Computed values

Task: estimate the PET-OMat-S (machine-learned potential) result for tetragonal Mn2Fe3Co2Ni3 (P4/mmm) (remark: without LO-TO splitting).
Answer: highest phonon wavenumber at q = 0 (without LO–TO splitting) 279 1/cm

Task: estimate the rVV10 result for monoclinic C34H28N4 (C2/m).
Answer: softest optical mode frequency at q = 0 (negative if unstable) 26.97 1/cm

Task: estimate the MACE-MPA-0 (machine-learned potential) result for rhombohedral Ti3Ni4 (R-3).
Answer: cell volume per atom 13.3 Å³/atom
In experiments on it, the volume is 13.03 Å³/atom (293 K, diffraction).

Q: What does DFT (r2SCAN) give for tetragonal Ca4Hf3O10 (I4/mmm)?
A: The ρ is 6.102 g/cm^3, the average nearest-neighbor distance is 2.146 Å, the cell length a is 4.063 Å, the lattice constant c is 28.21 Å and the average distance from the Ca site to the atoms in its nearest-neighbour shell is 2.818 Å.

Task: estimate the TM result for monoclinic ordered In0.4Al0.6N (C2/m) (-1% biaxial strain in the (001) plane).
Answer: electron effective mass 0.23 m_0

Q: What does GW (G0W0 from HSE06) give for hexagonal GaPO4 (gallium orthophosphate) (P6_222)?
A: The computed band gap is 8.45 eV.
In experiments on GaPO4 (P3121), the band gap is 7.1 eV.

Q: What does OFR2 give for MoPt3Si5 (P3m1) (remark: doubtful: it includes the strain energy of another functional's geometry)?
A: The enthalpy of formation is -0.31 eV atom⁻¹.

Q: What does DFT (r2SCAN) give for orthorhombic Ce2FeGe4 (Amm2)?
A: The magnetic moment per atom is 0.29 μB per atom.

Task: estimate the DFT (r2SCAN) result for cubic TaW2Cu (Fm-3m).
Answer: cell volume per atom 15.5 Å³/atom

Q: What does DFT (r2SCAN) give for trigonal CaZrSeO6 (P312)?
A: The electron effective mass is 0.57 m_0.

Q: What does PET-OMat-S (machine-learned potential) give for hexagonal Ta3Zr3VBi2 (P-62m)?
A: The enthalpy of formation is -0.03 eV atom⁻¹.

Task: estimate the DFT (r2SCAN) result for monoclinic BaCuIn (C2/m).
Answer: average distance from the Cu site to its 4 nearest neighbors 2.730 Å

Q: What does MN12-SX give for rhombohedral Sc3Al3WO12 (R3)?
A: The computed band gap is 5.30 eV.

Task: estimate the DFT (r2SCAN) result for hexagonal Sc3YN2 (P6_3/mmc) (+1.2% biaxial strain in the (0001) plane).
Answer: ε_⊥ (normal to the (0001) plane) -0.473 %

Task: estimate the DFT (r2SCAN) result for WCoGe (Pnma) (on the lattice of VCoGe).
Answer: average nearest-neighbor distance 2.359 Å and average distance from the W site to its 11 nearest neighbors 2.697 Å

Task: estimate the DFT (PBEsol) result for a sheet of B2NP.
Answer: ionization energy 5.52 eV

Task: estimate the hybrid DFT (HSE06) result for tetragonal LaAgSbF (P4/nmm).
Answer: computed lowest direct bandgap 0.289 eV

Q: What does PET-OMat-S (machine-learned potential) give for tetragonal HfTiAg3 (P4mm) (remark: without LO-TO splitting)?
A: The highest phonon wavenumber at q = 0 (without LO–TO splitting) is 236 1/cm.

Task: estimate the hybrid DFT (HSE06) result for trigonal W2MoSiC4 (P3m1) (-3% biaxial strain in the (0001) plane).
Answer: computed band gap 0.00 eV

Q: What does PBEsol+D3(BJ) give for rhombohedral Mg3Hg4Se2Te5 (R3m)?
A: The computed lowest direct bandgap is 0.151 eV.

Task: estimate the hybrid DFT (HSE06) result for HfTiTl4Al6 (Fmm2).
Answer: computed band gap 0.00 eV

Task: estimate the DFT (r2SCAN) result for trigonal KNiO6I (P312).
Answer: C33 60.01 GPa, C44 17.76 GPa, Poisson's ratio (Voigt–Reuss–Hill average) 0.276, polycrystalline P-wave velocity 5.120 km/s, v_t (polycrystal) 2.849 km/s and θ_D from elastic constants 388.8 K

Q: What does DFT (r2SCAN) give for Be2CdSe3 (Cc)?
A: The enthalpy of formation is -0.83 eV atom⁻¹.

Task: estimate the DFT (PBEsol) result for tetragonal ordered YIn0.5Ga0.5 (P4/mmm) (remark: doubtful).
Answer: density of states within about 0.2 eV of the Fermi energy 0.553 states/eV per atom and mean carrier speed at the Fermi energy 3.787 10⁵ m/s